With r2SCAN+rVV10 with independent particles and HSE06's gap, we obtain for InS (P63/mmc) a polarization anisotropy of the absorption onset of 1.41 eV, an independent-particle electronic dielectric constant of 6.63, a maximum theoretical power conversion efficiency (PCE) of a solar absorber layer 500 nm thick of 25.1 % and a linear absorption coefficient at a wavelength of 589 nm of 2.11 per μm.
With HSE06+D3, we obtain for SnSb2Se (R3m) a net magnetization of 0.00 μB per atom.
With HSE06, we obtain for PTO (P4<sub>1</sub>22) a ΔH<sub>f</sub> of -2.34 eV atom⁻¹. Experiment gives PbTiO3 (macedonite, P4mm) a formation enthalpy of -1198.7 kJ/mol (298.15 K).
Calculations on AuAgNa<sub>2</sub>S<sub>2</sub> (C2/m) with r2SCANh yield a calculated minimum direct band gap of 2.91 eV and a density of 4.16 g/cm³.
With r2SCAN+rVV10, we obtain for Mg<sub>3</sub>H<sub>4</sub>O (P-3m1) a volume of 10.5 Å^3/atom.
With r2SCAN+rVV10, we obtain for GaAgK<sub>2</sub>As<sub>2</sub> (Ibam) a calculated band gap of 0.89 eV.
Calculations on polar orthorhombic zirconium dioxide (start: r²SCAN) with G₀W₀@r2SCAN yield a minimum direct gap from r²SCAN-based G₀W₀ of 5.97 eV and an energy difference between the lowest direct and fundamental quasiparticle gaps (G₀W₀, r²SCAN starting point) of 0.15 eV. As measured, ZrO2 (monoclinic, P21/c) has a smallest direct gap of 5.3 eV (electron energy loss spectroscopy).
With r2SCAN, we obtain for CuAu-ordered Ga<sub>0.5</sub>Al<sub>0.5</sub>N (P-4m2) (temperature: 300, grain: 20) a c-axis lattice thermal conductivity at 300 K from the Boltzmann transport equation with r2SCAN of 118.57 W/m-K.